Compound; Symmetry; System; observed; Functional; Remark; Maximum zone-center phonon frequency (no LO-TO splitting) [cm^-1]
CdCl2; P6_3mc; -; -; PBE+D3(BJ); without LO-TO splitting; 235
AlZrCN; P4/mmm; (001) biaxial strain, ε = -1.5%; -; DFT (PBE); without LO-TO splitting; 576
ordered Ta0.5Nb0.5P; Pmm2; -; -; DFT (PBEsol); without LO-TO splitting; 394
2H-Ag; -; -; -; DFT (r2SCAN); without LO-TO splitting; 167
Cs2SiF6; Fm-3m; 2.5 GPa; Cs2SiF6 (Fm-3m) at ambient pressure: highest zone-centre phonon 723 cm⁻¹ (powder, infrared absorption in Nujol mull); DFT (r2SCAN); without LO-TO splitting; 734
ScAlO3; R3c; -; -; DFT (PBE); without LO-TO splitting; 680
La2CoHfO6; P4/mmm; -; -; MACE-MPA-0 (machine-learned potential); without LO-TO splitting; 680
ordered Sc0.8In0.2N; C2/m; -; -; DFT (PBEsol); without LO-TO splitting; 595
ordered GaSe0.5S0.5; -; 2D form; -; DFT (LDA); without LO-TO splitting; 353
In2CTe; R3m; (0001) biaxial strain, ε = -1%; -; MACE-MPA-0 (machine-learned potential); without LO-TO splitting; 454
Cd2Hg2ZnSe5; Imm2; -; -; DFT (LDA); without LO-TO splitting; 221
double perovskite Ba2ScNbO6; -; (001) biaxial strain, ε = +1.6%; -; DFT (PBEsol); without LO-TO splitting; 774
tetragonal BaTiO3; -; uniaxially strained by -3% along [001], zero transverse strain; unstrained BaTiO3 (P4mm): highest zone-centre phonon 519 cm⁻¹ (polycrystal, Raman); DFT (PBE); without LO-TO splitting; 531
Na2MoO4; Cmcm; in the unit cell of Na2CrO4; unstrained Na2MoO4 (cubic spinel, Fd-3m): highest zone-centre phonon 888 cm⁻¹ (powder, 300 K, Raman spectroscopy); DFT (PBE); without LO-TO splitting; 912
SnNbGe2; P-4m2; -; -; RPBE; without LO-TO splitting; 251
epsilon-FeSi; P213; +1% biaxial strain in the (111) plane; unstrained FeSi (cubic B20, P213): highest zone-centre phonon 436 cm⁻¹ (Raman scattering); DFT (PBEsol); without LO-TO splitting; 477
delta-TiH2; -; +2.4% [111] uniaxial strain; -; PET-MAD-S 1.6 (machine-learned potential); without LO-TO splitting; 1330
AgO; P42/mmc; -; -; PET-OMAD-S (machine-learned potential); without LO-TO splitting; 484
Y2InN3; Immm; -; -; DFT (PBEsol); without LO-TO splitting; 510
AlB2-type ThNi2; -; in the unit cell of ThCu2; -; DFT (LDA); without LO-TO splitting; 152
CrF2; P2_1/c; (100) biaxial strain, ε = +2.4%; -; DFT (LDA); without LO-TO splitting; 493
ordered In0.75Ga0.25Se; P3m1; -; -; PBE+D3(BJ); without LO-TO splitting; 257
Sc2InN3; P-3m1; 3 GPa; -; DFT (PBE); without LO-TO splitting; 612
ZrNCl; -; sheet, +2.4% biaxial strain in its plane; -; CHGNet 0.3.0 (machine-learned potential); without LO-TO splitting; 429